DFT results

[LAK] Al₆Se₅S, two-dimensional (2D) nanosheet, in-plane strain: +0.5%, biaxial: ionization potential = 6.26 eV
[PBEsol] tetragonal RhO₂ (rhodium dioxide) [I4₁/amd] (remark: doubtful): formation energy = -0.67 eV per atom [measured: RhO2 (P42/mnm): formation enthalpy = -244.9 kJ/mol (powder, 298.15 K, solid-state EMF cell)]
[optB86b-vdW] orthorhombic Pb₄SSeTe₂ [Pmm2], biaxial ε∥ = +0.8%, (001) plane: calculated smallest direct gap = 0.502 eV
[PET-OMat-S (machine-learned potential)] rhombohedral Co₂OS [R3m] (remark: doubtful: it relaxed to a cell whose proportions differ from the given one's by over 8%; without LO-TO splitting): highest zone-center phonon frequency = 400 cm⁻¹
[HSE03] tetragonal SmAsO₄ (samarium arsenate) [I4₁/a], uniaxially strained by -3.6% along [100]: calculated band gap = 3.84 eV
[PBEsol] MnAg2Sn [Fm-3m]: volume = 17.7 Å³ per atom
[PET-OMAD-S+D3(BJ) (machine-learned potential)] cubic Na₂O (sodium oxide) [Pn3̄m]: shear modulus (Hill average) = 16.82 GPa, Young's modulus (Hill average) = 43.59 GPa, elastic constant C11 = 41.55 GPa, elastic constant C12 = 32.57 GPa, elastic constant C44 = 37.23 GPa, Poisson's ratio (Hill average) = 0.296
[Stillinger-Weber (force field)] ZnTe [F-43m], -1.5% uniaxial strain along [110]: energy relative to the unstrained cell = 1.087 meV/atom, uniaxial stress, positive in tension = -0.846 GPa
[PBE] zinc-blende ZnS (remark: without LO-TO splitting): highest zone-center phonon frequency = 260 cm⁻¹ [measured: highest zone-centre phonon = 277 cm⁻¹ (Raman scattering at room temperature)]
[EAM (force field)] monoclinic W₃Mo₂ [C2/m], biaxial ε∥ = +0.8%, (001) plane: energy relative to the unstrained cell = 3.269 meV/atom, mean in-plane stress, positive in tension = 4.081 GPa
[PBEsol] orthorhombic Ge₃SiO₈ [Cmmm]: volume = 9.0 Å³ per atom
[r2SCAN] trigonal Mg₄GeSiO₈ [P3m1], uniaxially strained by +0.8% along [0001]: hole mass (harmonic mean over directions) = 3.991 m_e, energy relative to the unstrained cell = 0.611 meV/atom, uniaxial stress, positive in tension = 2.574 GPa